At the GGA-PBEsol level, Zn5S4Se (space group R3m) shows a calculated E$_g$^dir of 1.571 eV.
According to HSE06@PBE, wurtzite aluminum phosphide has a calculated E$_g$^dir of 3.224 eV. Measurements on AlP (F-43m) find a smallest direct gap of 3.62 eV (experimental value from Madelung's handbook).
According to GGA-PBE, AlInPSb (space group Pmm2, #25) has a calculated E$_g$^dir of 0.221 eV.
At the GGA-PBEsol level, Hf$_2$SrCaO$_6$ (space group Amm2, #38) shows a calculated E$_g$^dir of 4.162 eV.
At the SCAN level, NaAlTe2 (space group I4/mcm) (+1.5% uniaxial strain along [100]) shows a calculated E$_g$^dir of 1.758 eV.
According to GW (G0W0 from LDA), NaCl-type sodium iodide (-1.5% axial strain in the [111] direction) has a calculated E$_g$^dir of 5.581 eV. In the lab, unstrained NaI (Fm-3m) shows a band gap of 5.9 eV (300 K, Tl-activated scintillator).
According to GGA-PBEsol, Nb$_2$LiNaO$_6$ (space group R3, #146) (biaxially strained by -3.6% in the (0001) plane) has a calculated E$_g$^dir of 3.285 eV.
According to GW (G0W0 from PBE), Si2GeSn (space group P-4m2) has a calculated E$_g$^dir of 0.654 eV.
According to GGA-PBEsol, NaAgClBr (space group R3m) (+2% biaxial strain in the (0001) plane) has a calculated E$_g$^dir of 2.110 eV.
According to PBE+rVV10L, PbPdS2 (space group Imma) has a calculated E$_g$^dir of 0.227 eV.
According to GW (G0W0 from PBE), ordered Ga$_{0.5}$Al$_{0.5}$As (space group P3m1, #156) (biaxially strained by -2.4% in the (0001) plane) has a calculated E$_g$^dir of 1.756 eV.
At the HSE06@PBE level, NaPSeTe (space group P3m1, #156) shows a calculated E$_g$^dir of 0.332 eV.
According to HSE06@PBE, PtCdH$_6$ (space group R-3, #148) has a calculated E$_g$^dir of 3.289 eV.
According to r2SCANh, Bi4AsO4I (space group C2/m) (-0.75% uniaxial strain along [001]) has a calculated E$_g$^dir of 1.083 eV.
According to HSE06 hybrid DFT, a sheet of MoTe2 (+1% biaxial strain in its plane) has a calculated E$_g$^dir of 1.702 eV.
According to GW (G0W0 from PBE), YNbO$_4$ (yttrium niobate) (space group P-4m2, #115) (under an applied pressure of 3 GPa) has a calculated E$_g$^dir of 3.264 eV. Measurements on YNbO4 (C2/c) at ambient pressure find a band gap of 4.4 eV (transmittance).